DFT results

r2SCAN gives PtHg (P4/n) a calculated density of 16.24 g/cm3, an energy relative to the most stable decomposition products of 131 meV atom⁻¹, an E$_{coh}$ of 3.06 eV per atom and a DOS at the Fermi level of 0.51 per eV per atom.

r²SCAN+rVV10 gives Cu$_{2}$Se$_{2}$Tl (I4/mmm) a magnetic moment per atom of 0.00 μ_B/atom.

HSE06 gives ZnTe (F-43m) a calculated bandgap of 2.32 eV. Experiment gives ZnTe (F-43m) a band gap of 2.26 eV.

r²SCAN+U predicts that Lu2CuFeO5 (R3m) has a magnetic moment per atom of 0.00 μ_B/atom.

r2SCAN gives Lu2MgSnO6 (P21/c) a formation energy of -3.07 eV per atom.

r²SCAN+rVV10 gives BaSe$_{4}$W (Pnma) a calculated density of 5.66 g/cm3, an energy relative to the most stable decomposition products of 138 meV atom⁻¹ and an E$_{coh}$ of 4.56 eV per atom.

r2SCAN gives the (201) surface of B$_{2}$Mo$_{2}$Tc (P4/mbm) a work function φ of 4.81 eV.

PBEsol gives N$_{3}$Ni$_{2}$Ti$_{3}$ (I4/mmm) a bulk modulus of 260 GPa.

r2SCAN gives Sr4RuO6 (R-3c) a maximum atomic magnetic moment μ$_{max}$ of 1.17 Bohr magnetons, a μ_0M_s of 0.00 T and an energy by which FM order is favored over the best competing order of -7 meV per magnetic atom.

r2SCAN predicts that BaGeO$_{6}$S (P$\bar{1}$) has a calculated density of 4.21 g/cm3, an energy relative to the most stable decomposition products of 58 meV atom⁻¹ and an E$_{coh}$ of 5.06 eV per atom.

r2SCAN gives BGa$_{2}$Na$_{2}$Rh$_{2}$ (I4/mmm) a formation energy of -0.32 eV per atom.

r2SCAN predicts that Ba$_{5}$Nb$_{2}$PbS$_{10}$ (Fmm2) (remark: the magnetic order is undecided) has a magnetic moment per atom of 0.00 μ_B/atom.

r2SCAN gives VZnZr (Imm2) a V/N of 16.7 Å3/atom.

UppASD on a fit to orders in HSE06 gives cobalt tetrafluoride (P2$_{1}$/c) an AFM transition temperature T_N (as used in spin dynamics) of 12 K.

r2SCAN predicts that L12 Co$_{3}$Pd has a calculated density of 9.79 g/cm3, an E$_{coh}$ of 4.52 eV per atom and a DOS at the Fermi level of 0.731 per eV per atom.

r2SCAN predicts that SiTi$_{2}$Zn$_{3}$ (C2/c) has a calculated density of 6.10 g/cm3, an energy relative to the most stable decomposition products of 59 meV atom⁻¹, an E$_{coh}$ of 3.45 eV per atom and a DOS at the Fermi level of 0.38 per eV per atom.